Computed values

HfPt2Cu (Pmmn), (100) surface, 9.1 Å film
functional: BEEF-vdW
electron work function: 5.0 eV

(010)-oriented Sn₃Au₃K surface (Pmmn, No. 59), d_slab = 11.5 Å
functional: TM
electron work function: 4.0 eV

(110)-oriented Zn₂RhTi₃ surface (P4mm, No. 99), d_slab = 6.6 Å
functional: BLYP
electron work function: 3.4 eV

(101̄1)-oriented ordered Ga₀.₄Al₀.₆ surface (R3̄m, No. 166), d_slab = 5.0 Å
functional: HISS
electron work function: 4.0 eV

VSe₂ (vanadium(IV) selenide) (R3m, No. 160), free-standing 2D crystal, number of layers: 2
functional: LDA+SOC
electron work function: 5.8 eV
experiment: VSe2 (P-3m1): work function 5 eV (film, 1 layer, 300 K, synchrotron photoemission)

(100)-oriented Ni₂MoSi₂ surface (P4/mbm, No. 127), d_slab = 16.8 Å
functional: HSE
electron work function: 5.2 eV

(100)-oriented RuMnScSi₂ surface (I4̄m2, No. 119), d_slab = 7.7 Å
functional: HSEsol
electron work function: 4.4 eV

(110)-oriented ordered Hf₀.₈Ti₀.₂N surface (I4/m, No. 87), d_slab = 14.9 Å
functional: r²SCAN
electron work function: 2.7 eV

GaInYN₃, film with its surfaces parallel to the (100) planes, thickness t ≈ 11 Å (ordered-cell indices), As substitution at the outermost N sites
functional: mBEEF
electron work function: 5.5 eV

(110)-oriented W₄Nb₅ surface (I4/mmm, No. 139), d_slab = 13.7 Å
functional: HSE
electron work function: 4.7 eV

BaIrCu (C2/m), (100) surface, 5.3 Å film
functional: HSE
electron work function: 2.1 eV

(101)-oriented ZnFeTi₄ surface (P4/mmm, No. 123), d_slab = 11.3 Å
functional: optB86b-vdW
electron work function: 3.4 eV

(0001)-oriented Hg₃Ce surface (P6₃/mmc, No. 194), d_slab = 7.4 Å
functional: GGA-PBEsol
electron work function: 3.6 eV

(110)-oriented W₃V₃N₄ surface (P4mm, No. 99), d_slab = 6.1 Å
functional: rev-vdW-DF2
electron work function: 4.2 eV

(110)-oriented Al₃AgY₄ surface (P4/mmm, No. 123), d_slab = 10.0 Å
functional: EV93
electron work function: 2.9 eV

MgRh2Zn3 (P21/m), (010) surface, 8.1 Å film
functional: r²SCAN
electron work function: 4.3 eV

(110)-oriented Al₃Ni₂Ru₃Ti₂ surface (P4mm, No. 99), d_slab = 8.5 Å
functional: optPBE-vdW
electron work function: 4.8 eV

PtAgCu2 (P4/mmm), (110) surface, 5.9 Å film
functional: HISS
electron work function: 4.7 eV

Ra2LuMoO6 (Fm-3m), (110) surface, 11.8 Å film
functional: GGA-PBEsol
electron work function: 3.0 eV

(100)-oriented Mo₂V₅ surface (C2/m, No. 12), d_slab = 4.5 Å
functional: r²SCAN
electron work function: 3.7 eV

(010)-oriented NiFe₄Mn surface (Amm2, No. 38), d_slab = 8.5 Å
functional: r²SCAN
remark: doubtful
electron work function: 3.8 eV

(100)-oriented PdIr₂Si₂ surface (P4/mbm, No. 127), d_slab = 14.0 Å
functional: DFT-LDA
electron work function: 5.3 eV

(100)-oriented AgPt₂ surface (P2₁/m, No. 11), d_slab = 8.1 Å
functional: HSE
electron work function: 4.8 eV

(010)-oriented MnCuSrSe₃ surface (P2₁/m, No. 11), d_slab = 5.9 Å
functional: GGA-PBEsol
electron work function: 3.9 eV